rVV10 predicts that ScGeSe3 in No. 36 has a lowest optical phonon at the zone centre (negative if imaginary) of 28.97 cm⁻¹.
hybrid DFT (HSE06) predicts that the palladium copper oxide Pd3CuO in No. 221 has a density of states within about 0.4 eV of the Fermi level of 0.329 states/eV per atom.
hybrid DFT (HSE06) gives V_C (q = 0) (next to 1 Cr and 5 Ta) in tantalum chromium carbide Ta5CrC6 in No. 2 (36-atom cell) a density of states within about 0.4 eV of the Fermi level of 0.234 states/eV per atom, a spin polarisation near the Fermi level of 1.00 %, a net spin moment of the cell of 7.338 μB and a largest spin moment on one atom of 2.554 μB.
DFT-PBEsol gives hexagonal Li3Sb (under +2.4% of biaxial strain in the (0001) plane) a lattice constant a of 4.754 Å and a lattice constant c of 8.251 Å. Experimentally, unstrained Li3Sb (DO18, P63/mmc) has a = 4.71, c = 8.33 Å.
DFT (LDA) predicts that Sc2Mo2Cr7Co intermetallic in No. 4 (middle pair) has a density of states within about 0.4 eV of the Fermi level of 1.079 states/eV per atom.
r2SCAN+SOC gives Cd_Au in Sc4Ir2Au intermetallic in No. 166 (1 in 4) a substitution energy of 1.33 eV.
rSCAN predicts that the (11-20) face of yttrium gallium nitride YGaN2 in No. 156 (3.5 Å film) (remark: doubtful: it includes the strain energy of another functional's geometry) has a surface energy of 0.93 J/m².
DFT (r2SCAN) predicts that the (1 0 0) face of Y2InSn2 intermetallic in No. 127 (15.4 Å film) has a mean distance to the nearest neighbour of 2.995 Å, a distance between the film's outermost nuclei of 13.93 Å and a shortest distance between two atoms of 2.877 Å.
HISS predicts that a (1 0 0)-oriented ScAsS surface in No. 129 (7.3 Å film) has a computed smallest direct gap of 1.435 eV.
DFT (LDA) gives Ti2VNb2Cr2 intermetallic in No. 12 (remark: doubtful: it includes the strain energy of another functional's geometry) an energy of mixing from Ti3Nb2Cr2 and V3Nb2Cr2 in the C2/m structure of 23.35 meV/atom.
DFT (r2SCAN) gives the (1 1 0) face of AgZn4 intermetallic in No. 71 (9.2 Å film) a work function of 4.49 eV.
MACE-MPA-0 (machine-learned potential) predicts that the tungsten molybdenum silicide W4MoSi10 in No. 12 has a lowest optical phonon at the zone centre (negative if imaginary) of 89.17 cm⁻¹.
DFT-PBEsol predicts that a (0 0 1)-oriented ZrHg3Se2Br6 surface in No. 14 (13.5 Å film) has a surface energy of 0.25 J/m².
DFT (r2SCAN) predicts that Tl substituting for Hg (site 1 of 2) in Hg3ZnTe4 in Amm2 (1 in 12) has a lattice constant a of 4.570 Å, a lattice constant b of 9.206 Å, a lattice constant c of 12.96 Å, a mean distance from the doped site to its 4 nearest neighbours of 2.984 Å and a change in volume per atom of 1.173 %.
r2SCAN+D3(BJ) predicts that a free-standing 2D crystal of GaSF in No. 156 (4 layers) (remark: doubtful) has a work function of 2.85 eV.
DFT-PBEsol predicts that Ta2Ti intermetallic in No. 194 has a volume of 17.3 Å³ per atom.
DFT-PBEsol gives Se_Br (site 1 of 2) in scandium cobalt bromide Sc7CoBr12 in No. 148 (8.33% Se) a net spin moment of the cell of 0.999 μB and a largest spin moment on one atom of 0.113 μB.
v2-sregTM gives the (0 1 0) face of Sr2CaAu intermetallic in No. 62 (20.6 Å film) a computed band gap of 0.00 eV.
optB88-vdW gives Ca2In2Bi3 intermetallic in No. 12 a density of states within about 0.2 eV of the Fermi level of 0.266 states/eV per atom.
v2-sregTM predicts that the zirconium chromium molybdenum phosphide ZrCrMo5P4 in No. 38 has a computed band gap of 0.00 eV.
rev-vdW-DF2 predicts that Li_i (q = 0) in β-InSe in No. 194 (32-atom cell) has a computed widest gap near the Fermi level of 0.210 eV and a computed gap between filled and empty levels of 0.000 eV. Experimentally, undoped InSe (P63/mmc) has a band gap of 1.34 eV (single crystal, 17 K, optical absorption edge).
DFT-PBEsol gives the (0 1 0) face of manganese titanium sulfide Mn2TiS4 in No. 12 (6.6 Å film) a surface energy of 0.84 J/m².
hybrid DFT (HSE06) gives the niobium titanium carbide Nb2Ti3C5 in No. 12 a computed band gap of 0.00 eV.
HISS predicts that Ca4AuBi3 intermetallic in No. 123 has a density of states within about 0.4 eV of the Fermi level of 0.189 states/eV per atom.